Simulation summary

- Bi2ZnO6 [P42/mnm]: GGA-PBE (remark: doubtful: so small a gap may close between the k-points) theoretical electronic band gap 0.06 eV [experiment: optical gap = 1.53 eV (diffuse reflectance)]
- MoTeSe, sheet, on the lattice of SnTeSe: GGA-PBEsol nearest-neighbor distance averaged over all atoms 2.678 Å, out-of-plane distance between the outermost atoms 3.264 Å, average Mo-site bond length (6 nearest neighbors) 2.707 Å
- SnGeSe2 [R-3m], +1.8% [11-20]/[1-100] shear strain: rev-vdW-DF2 (remark: doubtful: so small a gap may close between the k-points) theoretical electronic band gap 0.02 eV
- CdZnTe2 [P3m1], +1% biaxial strain in the (0001) plane: GGA-PBE strain along the (0001) plane normal -0.593 %
- Fe5B2Si [I4/mcm], uniaxial strain ε = -0.75% along [001]: RPBE magnetization M 1.11 μB/atom [experiment: unstrained Fe5B2Si (tetragonal Cr5B3-type, I4/mcm): saturation moment per atom = 1.169 μB (powder, 10 K, M(H) magnetisation)]
- Sr2NiMoO6 [I4/m], +1% uniaxial strain along [100]: r²SCAN (remark: doubtful) hole effective mass (harmonic mean over directions) 0.683 mₑ
- SnHfSr2S6 [C2/m], under 1.5 GPa: GGA-PBE a-axis lattice constant 12.05 Å, lattice constant b 6.937 Å, c lattice constant 7.033 Å, density 4.633 g/cm³, nearest-neighbor distance averaged over all atoms 2.611 Å, average S-site bond length (2 nearest neighbors) 2.541 Å
- YSc2In2N5 [R3m]: r²SCAN effective mass of electrons 0.42 mₑ
- Hf3N4 [I-43d]: PW91 heat of formation -1.53 eV/atom
- Sr2N [R-3m], uniaxial strain ε = +1.6% along [0001]: WC (remark: without LO-TO splitting) highest phonon wavenumber at q = 0 (without LO–TO splitting) 372 cm^-1
- Al3NPAs [P3m1], uniaxial strain ε = -1.2% along [0001]: r2SCAN+D4 E_strain 1.674 meV atom⁻¹, longitudinal stress in uniaxial tension (+) or compression (−) -2.528 GPa
- delafossite InCuO2 [R-3m]: PW91 volume per atom 14.2 Å3/atom [experiment: volume = 13.60 Å³/atom (diffraction)]
- NbZrBa2O6 [Fm-3m]: GGA-PBEsol density of states within about 0.2 eV of the Fermi energy 0.206 states/eV per atom, G_VRH 95.38 GPa, VRH-averaged elastic modulus E 241.3 GPa, elastic tensor component C11 334.9 GPa, elastic tensor component C12 89.41 GPa, elastic tensor component C44 80.49 GPa
- InAg [P3m1], (0001) in-plane biaxial strain of +2.4%: GGA-PBE (remark: doubtful: the k-mesh, or the interpolation on it, may be too coarse) density of states within about 0.2 eV of the Fermi energy 0.352 states/eV per atom
- AlIn3N2As2 [R3m]: PET-MAD-S 1.6 (machine-learned potential) heat of formation -0.13 eV/atom
- AsNbO4 [Cmmm]: GGA-PBEsol hole effective mass (harmonic mean over directions) 1.592 mₑ, G_VRH 79.81 GPa, VRH-averaged elastic modulus E 206.2 GPa
- Cs2TeCl3I3 [R3m]: GGA-PBEsol heat of formation -1.19 eV/atom
- ZrHfN2 [P-6m2]: GGA-PBEsol a-axis lattice constant 3.142 Å, c lattice constant 5.412 Å, density 10.69 g/cm³, nearest-neighbor distance averaged over all atoms 2.256 Å
- PtPdCo2Si4 [Pm]: GGA-PBE density 8.181 g/cm³, nearest-neighbor distance averaged over all atoms 2.335 Å, a-axis lattice constant 5.343 Å, lattice constant b 3.383 Å, c lattice constant 5.972 Å, lattice angle β of the conventional cell 90.05 deg
- W2Nb2S3Se5 [P3m1]: GGA-PBEsol density of states within about 0.4 eV of the Fermi energy 0.370 states/eV per atom
- Fe3MoGe4 [R3]: RPBE magnetization M 0.59 μB/atom
- BiCo4Zr4Sb3 [P-43m]: GGA-PBEsol volume per atom 18.4 Å3/atom
- W3TaS4Se4 [P3m1]: GFN1-xTB (tight binding) density of states within about 0.4 eV of the Fermi energy 0.269 states/eV per atom
- ZrSSe, sheet: HSE (remark: doubtful) ionisation energy 6.30 eV